Compound	Space group	Method	Result	expt.
ClZr	P4/nmm	r2SCAN+rVV10	formation energy -0.96 eV per atom	ClZr (R-3m): formation enthalpy = -63 kcal/mol (single crystal, 298.15 K)
rock-salt NaF	Fm-3m	r2SCAN+rVV10	formation energy -2.98 eV per atom	formation enthalpy = -575.4 kJ/mol (298 K, NIST-JANAF thermochemical tables)
MgPd<sub>2</sub>Sn	Fm-3m	DFT-PBEsol	volume 16.4 Å³ per atom	-
Mg2CoH5	I4mm	DFT (r2SCAN)	calculated band gap 0.19 eV	Mg2CoH5 (P4/nmm): band gap = 2.0 eV (empty Mg p-states to valence band edge, X-ray absorption and emission)